DFT results

Within TPSS, NaSH (space group Pbcm) (remark: doubtful: it includes the strain energy of another functional's geometry) is found to have a ΔE_f of -0.7 eV atom⁻¹. In the lab, NaSH (R-3m) shows a formation enthalpy of -237.23 kJ/mol, or -0.81957 eV/atom (298 K). cubic AlPt3 (space group Pm-3m) was studied in AM05, where its ΔE_f equals -0.7 eV atom⁻¹. Experimentally, AlPt3 (P4/mbm) has a formation enthalpy of -280 kJ/mol (quoted from the de Boer 1988 and Pretorius 1991 compilations). Within GGA-PBE, monoclinic Al2BGaN4 (space group Pm) is found to have a ΔE_f of -0.9 eV atom⁻¹. tetragonal Ce3O8Zr (space group P4/mmm) (initially P-4m2) was studied in GGA-PBEsol, where its ΔE_f equals -3.5 eV atom⁻¹. orthorhombic InN4ScY2 (space group Cmme) was studied in GGA-PBE, where its ΔE_f equals -1.2 eV atom⁻¹. Within PET-OMat-S (machine-learned potential), hexagonal BCV (space group P-6m2) is found to have a ΔE_f of -0.2 eV atom⁻¹. Within LDA, rock-salt CrN (space group Fm-3m) (remark: not the ground state; doubtful: it includes the strain energy of another functional's geometry) is found to have a ΔE_f of -0.6 eV atom⁻¹. When it is measured, the formation enthalpy is -117 kJ/mol (298 K). Within r²SCAN, SOD-magnesium monoxide is found to have a ΔE_f of -2.8 eV atom⁻¹. As measured, MgO (Fm-3m) has a formation enthalpy of -601.7 kJ/mol (298 K, coarse-crystalline).